Simulation summary

[r²SCAN] Cd1 Mg1 O3 Zn1 (space group P3m1), at a pressure of 5 GPa: volume = 12.8 Å³ per atom
[vdW-DF3-opt1] kesterite Cu2ZnSnS4, +3.6% isotropic strain within the (001) plane: calculated energy band gap = 0.00 eV
[HSE06] Au1 Ba1 (space group P6_3/mmc): bulk modulus K = 19 GPa
[PBEsol] Cd3 S1 Te2 (space group Imm2): frequency of the lowest Γ-point optical mode (negative values denote imaginary frequencies) = 29.96 1/cm
[r²SCAN] Br6 Cs1 Hf1 Rb1 (space group I-4) (remark: doubtful): isotropic aggregate V_P = 2.150 km s⁻¹, transverse elastic wave velocity in the polycrystal = 1.214 km s⁻¹, Θ_D (elastic) = 122.2 K
[OFR2] Al1 La2 Mg1 (space group Fm-3m): mean density of states in a window of roughly ±0.2 eV centred on E_F = 0.820 states/eV per atom, average electron speed at the Fermi level = 2.624 10⁵ m/s
[PBEsol] ScRh3 (space group P63/mmc): E_form = -0.56 eV atom⁻¹ [observed: ScRh3 (Pm-3m): formation enthalpy = -207 kJ/mol (give or take 0.015, by direct synthesis calorimetry)]
[PBEsol] Ti8PbGe3 (space group Imm2), at 2.5 GPa: mean density of states in a window of roughly ±0.4 eV centred on E_F = 0.822 states/eV per atom
[HSEsol] Pd2 Sc1 Zn3 (space group P6/mmm): mean density of states in a window of roughly ±0.2 eV centred on E_F = 0.483 states/eV per atom
[r2SCAN+SOC] SrMgAg2Ga2 (space group P-3m1): volume = 21.9 Å³ per atom
[HSE06] MgZnO2 (space group I-42d): calculated energy band gap = 3.75 eV [observed: Mg0.5Zn0.5O (alloy): band gap = 4.5 eV (film, metastable solid solution)]
[r2SCAN+SOC] Au1 Ga2 La1 (space group R-3m): volume = 22.1 Å³ per atom